First-principles data

Calculations on CoGe2 in Cmce (+1.5% biaxial strain in the (100) plane) with DFT (r2SCAN) (remark: without LO-TO splitting) yield a highest zone-center phonon frequency of 286 cm-1.
Calculations on the Mg-Pd-Ga compound MgPdGa in #187 with BEEF-vdW (remark: without LO-TO splitting) yield a highest zone-center phonon frequency of 223 cm-1.
With DFT (r2SCAN), we obtain for Ag2PdF3Br in Amm2 (remark: without LO-TO splitting) a highest zone-center phonon frequency of 504 cm-1.
With SevenNet-0 (machine-learned potential), we obtain for the calcium gadolinium indium sulfide CaGd₂InS in #123 (remark: not the ground state; without LO-TO splitting) a highest zone-center phonon frequency of 377 cm-1.
With MACE-MPA-0 (machine-learned potential), we obtain for the lutetium sulfide Lu₄S in #166 (using the Sc₄S cell parameters) (remark: without LO-TO splitting) a highest zone-center phonon frequency of 336 cm-1.
Calculations on the Co-Ni compound Co₃Ni in #221 (under 4.5 GPa pressure) with DFT (r2SCAN) (remark: without LO-TO splitting) yield a highest zone-center phonon frequency of 272 cm-1.
With DFT (r2SCAN), we obtain for the Ru-Co-Ni compound RuCo₂Ni₂ in #166 ((0001)-plane biaxial strain: +1.6%) (remark: without LO-TO splitting) a highest zone-center phonon frequency of 286 cm-1.
With DFT (PBEsol), we obtain for zirconium(IV) carbide in #191 (using the ZrO cell parameters) (remark: without LO-TO splitting) a highest zone-center phonon frequency of 785 cm-1.
With PET-OMat-S (machine-learned potential), we obtain for NaAgGa2Te4 in I-4 (-0.75% biaxial strain in the (001) plane) (remark: without LO-TO splitting) a highest zone-center phonon frequency of 195 cm-1.
With MACE-MPA-0+D3(BJ) (machine-learned potential), we obtain for carbon dioxide in #166 (under 6 GPa pressure) (remark: without LO-TO splitting) a highest zone-center phonon frequency of 2352 cm-1. Experimentally, CO2 (alpha-CO2 (cubic), Pa-3) has a highest zone-centre phonon of 2344 cm⁻¹ (film, 65 K, infrared transmission spectroscopy).
With DFT (PBEsol), we obtain for weberite-type La₃TaO₇ in #63 (ε_[100] = -1%, uniaxial) (remark: without LO-TO splitting) a highest zone-center phonon frequency of 837 cm-1.
With SevenNet-0 (machine-learned potential), we obtain for beta-MoGe2 in I4/mmm (-0.8% uniaxial strain along [001]) (remark: without LO-TO splitting) a highest zone-center phonon frequency of 215 cm-1.
Calculations on Mg2CdN2 in I4/mmm (on the lattice of Mg2ZnN2) with PET-OMat-S (machine-learned potential) (remark: without LO-TO splitting) yield a highest zone-center phonon frequency of 809 cm-1.
With DFT (PBEsol), we obtain for Cd₂Mg₃S₂Te₃ in #160 ((0001)-plane biaxial strain: +2%) (remark: without LO-TO splitting) a highest zone-center phonon frequency of 296 cm-1.
With DFT (r2SCAN), we obtain for the Ag-Ni compound AgNi₅ in #47 (using the AgCu₅ cell parameters) (remark: without LO-TO splitting) a highest zone-center phonon frequency of 243 cm-1.
With DFT (r2SCAN), we obtain for Cd4Zn3S5Te2 in R3m (at 3 GPa) (remark: without LO-TO splitting) a highest zone-center phonon frequency of 342 cm-1.